DFT results

Crystal; Space group; System; Theory; Remark; Result; expt.
Fe2 In1 Nb2; P4/mbm; -; MACE-MPA-0 (machine-learned potential); without LO-TO splitting; highest zone-center phonon 175 cm⁻¹; -
Al4 Au1 Ca1 Ge2; R3̄m; -; DFT (PBEsol); -; volume 20.0 Å³ per atom; -
Sc5IrIn4; P4/mmm; +1% biaxial strain in the (001) plane, other dimensions held; MACE-MPA-0 (machine-learned potential); -; "energy relative to the unstrained cell 1.910 meV/atom; mean in-plane stress, positive in tension 1.381 GPa"; -
Co4 Ti1 V1; F4̄3m; -; DFT (PBEsol); -; formation energy -0.19 eV per atom; -
WPd4; I4/m; -; DFT (PBEsol); -; "density 13.93 g/cm³; mean distance to the nearest neighbour 2.700 Å; lattice constant a 6.166 Å; lattice constant c 3.821 Å; mean distance from the Pd site to its 12 nearest neighbours 2.743 Å"; -
C14H4Br6N4; P-1; -; DD-RSH-CAM; -; calculated smallest direct gap 4.378 eV; -
Cr1 Mo1 N2; P4/mmm; under an applied pressure of 3 GPa; HSE03; doubtful: the run may have ended in a false, metastable or unconverged electronic or spin state; magnetic moment 0.33 μB per atom; -
RhSbTe; Pmn21; -; LAK; -; density of states within about 0.2 eV of the Fermi level 0.129 states/eV per atom; -
Cu1 Pb1 Sc1; P6₃mc; -; PET-OMat-S (machine-learned potential); without LO-TO splitting; highest zone-center phonon 225 cm⁻¹; -
Pb4 S3 Se1; Amm2; -; rev-vdW-DF2; -; volume 26.7 Å³ per atom; -
Cd1 F6 Sn1; R3̄; -; DFT-LDA; -; volume 13.4 Å³ per atom; volume = 15.06 Å³/atom (diffraction)
Ba4 Cu1 Mn1 Si6; Fmm2; -; DFT (PBEsol); not the ground state; "density of states within about 0.4 eV of the Fermi level 0.563 states/eV per atom; spin polarisation near the Fermi level -24.36 %; shear modulus (Hill average) 38.68 GPa; Young's modulus (Hill average) 94.39 GPa; largest spin moment on one atom 3.419 μB; Poisson's ratio (Hill average) 0.220"; -